First-principles data

According to r²SCAN, tetragonal Ti$_4$Mo [I4/m] has a shear modulus G of 41 GPa and a modulus of elasticity of 111 GPa. At the r²SCAN level, WC-type vanadium nitride [P$\bar{6}$m2] shows a V/N of 8.5 Å³/atom. When VN (Fm-3m) is measured, the volume is 8.79 Å³/atom (diffraction).